compound & space group & method & result & experimental value \\
\hline
Sr2MgUO6 & P21/c, no. 14 & DFT-HSE06 & calculated minimum direct band gap 4.04 eV & - \\
Mg2GeTeBr4 & P-3m1, no. 164 & DFT-HSE06 & calculated minimum direct band gap 1.14 eV & - \\
Zr2OSe3 & P21/m, no. 11 & DFT-HSE06 & calculated minimum direct band gap 1.92 eV & - \\
Sr9FeO10 & Pmmm & r2SCAN+U & calculated minimum direct band gap 1.80 eV & - \\
Ca2BeCrN4 & I-4, no. 82 & DFT-HSE06 & calculated minimum direct band gap 2.80 eV & - \\
IrTeBr & C2/m & DFT-HSE06 & calculated minimum direct band gap 1.81 eV & - \\
Au2AsPO6 & Cm, no. 8 & DFT-HSE06 & calculated minimum direct band gap 2.82 eV; density ρ 4.58 g/cm3; decomposition energy (negative if stable) 84 meV per atom & - \\
AcFeTh2O6 & R-3m, no. 166 & r2SCAN+U & calculated minimum direct band gap 1.06 eV & - \\
CsTlMgSe2 & I-4m2 & HSEsol & calculated minimum direct band gap 0.95 eV; density ρ 5.19 g/cm3; decomposition energy (negative if stable) 356 meV per atom & - \\
CsInP2 & P21 & DFT-HSE06 & calculated minimum direct band gap 2.48 eV & - \\
RbMnZrF7 & Cmcm & DFT-r2SCAN & calculated minimum direct band gap 3.91 eV & - \\
Rb2LiYF6 & Fm-3m, no. 225 & DFT-HSE06 & calculated minimum direct band gap 9.35 eV & - \\
Li2BaSiS4 & I-42m, no. 121 & DFT-HSE06 & calculated minimum direct band gap 3.69 eV & - \\
BaCd2P2 & P63/mmc, no. 194 & DFT-HSE06 & calculated minimum direct band gap 1.10 eV & BaCd2P2 (P-3m1): band gap = 1.46 eV (powder, photoluminescence) \\
BaBeI4 & P4/nbm, no. 125 & r2SCAN+rVV10 & calculated minimum direct band gap 3.33 eV & - \\
KPdAlBr6 & P21/m, no. 11 & DFT-HSE06 & calculated minimum direct band gap 2.35 eV & - \\
lithium borofluoride & Cmcm, no. 63 & DFT-HSE06 & calculated minimum direct band gap 11.58 eV & - \\
Cu2CdSnTe4 & Pmn21, no. 31 & DFT-HSE06 & calculated minimum direct band gap 0.76 eV & - \\
lanthanum orthoantimonate & C2/c, no. 15 & DFT-HSE06 & calculated minimum direct band gap 4.16 eV & - \\
RbBaPdS7 & Cm, no. 8 & DFT-HSE06 & calculated minimum direct band gap 1.96 eV & - \\
Rb7Mn8F23 & Amm2 & r2SCAN+U & calculated minimum direct band gap 3.65 eV & - \\
K2PdBr5 & P4/mmm, no. 123 & DFT-HSE06 & calculated minimum direct band gap 0.89 eV & - \\
Co2IO6 & P-31c, no. 163 & DFT-HSE06 & calculated minimum direct band gap 3.49 eV & - \\
plumbous iodide & R-3, no. 148 & DFT-HSE06 & calculated minimum direct band gap 3.06 eV & PbI2 (P-3m1): band gap = 2.55 eV \\